First-principles data

* BaB2ZrO6 in R-3, #148, (0001) plane strained biaxially by -3%, remaining dimensions unchanged: PBEsol calculated band gap 4.83 eV
* ZrSc5N6 in C2/m: PET-OMat-S (machine-learned potential) lowest optical phonon at the zone centre (negative if imaginary) 197.8 cm⁻¹
* MgB2ZrO6 in R-3: MACE-MPA-0 (machine-learned potential) lowest optical phonon at the zone centre (negative if imaginary) 150.8 cm⁻¹
* In2Ga2SSe3, isolated sheet, in-plane strain: +1.5%, biaxial: RPBE mean electron mass 0.21 m_e
* SiSn in Imm2, #44: SCAN calculated band gap 0.00 eV
* tetragonal BaNi2As2 in I4/mmm: PBEsol lattice constant a 4.050 Å, lattice constant c 11.75 Å, density 6.968 g/cm³, mean distance to the nearest neighbour 2.538 Å, shortest distance from Ni to its first shell of neighbours 2.329 Å, longest distance from Ni to its first shell of neighbours 2.329 Å; vs measured: a = 4.147, c = 11.619 Å (ThCr2Si2-type tetragonal, 300 K)
* Ba2GaTaO6 in P4/mmm, #123: PBE volume 13.6 Å³/atom
* LiCa2ReO6 in Fm-3m: MACE-MPA-0 (machine-learned potential) volume 11.6 Å³/atom